compound, space group, case, theory, remark, result, lab value
Al2Se2ClBr, Pmm2, -, PBE+D3(BJ), -, CBM effective mass 1.23 m0, -
HfWCAl, R3m, -, DFT (PBEsol), -, ρ_calc 11.39 g/cm^3; average nearest-neighbor distance ⟨dNN⟩ 2.312 Å; length of lattice vector a 3.107 Å; unit-cell edge length c 21.00 Å; mean Al-site bond distance (CN = 6) 2.910 Å, -
Ba2AgSb, Fm-3m, "(001)-plane biaxial strain: +3%, cell clamped out of plane", PBE0, -, calculated band-gap energy 0.93 eV, -
Ba2ZrTiO6, P4mm, -, GW (G0W0 from PBEsol), -, calculated Eg (direct) 4.060 eV, -
Cd7S5Se2, R3m, -, DFT (PBEsol), -, CBM effective mass 0.09 m0, -
ZrV4N5, Immm, -, GFN1-xTB (tight binding), doubtful: it relaxed to a cell whose proportions differ from the given one's by over 8%; without LO-TO splitting, ω_max(Γ) 772 cm⁻¹, -
Ti3VO8, Immm, -, DFT (PBEsol), doubtful, density of electronic states g(E) within roughly 0.4 eV on either side of the Fermi level 0.280 states/eV per atom; spin polarization around the Fermi energy 86.82 %, -
rhombohedral perovskite LaAlO3, -, -, GW (G0W0 from PBE), -, calculated Eg (direct) 6.021 eV, "band gap 5.6 eV (single crystal, optical measurement)"
Na2HgO2, I4/mmm, "(001)-plane biaxial strain: +2.4%, cell clamped out of plane", DFT-LDA, -, elastic strain energy 6.086 meV/atom; direction-averaged in-plane stress σip (positive for tension) 2.668 GPa, -
In2AlAsSb2, Imm2, (001) plane strained biaxially by -1.5%, DFT (PBE), -, maximum first-shell bond length around arsenic 2.704 Å; strain component in the direction normal to (001) 1.544 %, -
ThTe2, Pnma, -, r2SCAN meta-GGA, -, lowest optical phonon frequency at Γ (imaginary shown as negative) 32.78 cm⁻¹, -
Cu2SnGeO6, R3, -, DFT (PBEsol), doubtful: it includes the strain energy of another functional's geometry, formation energy -1.18 eV/atom, -
wurtzite GaP, -, -, DFT (PBEsol), -, volume 20.6 A^3/atom, GaP (F-43m): volume 20.24 Å³/atom (diffraction)
GaSb, -, (001) plane strained biaxially by +3%, vdW-DF2, -, volume 35.0 A^3/atom, -
BaPbO3, Imma, "+1% uniaxial strain along [100], other dimensions held", DFT (PBEsol), -, "elastic strain energy 0.718 meV/atom; σ (uniaxial, tension positive) 1.865 GPa", -
ZrNb3C4, R-3m, -, SevenNet-l3i5 (machine-learned potential), -, formation energy -0.63 eV/atom, -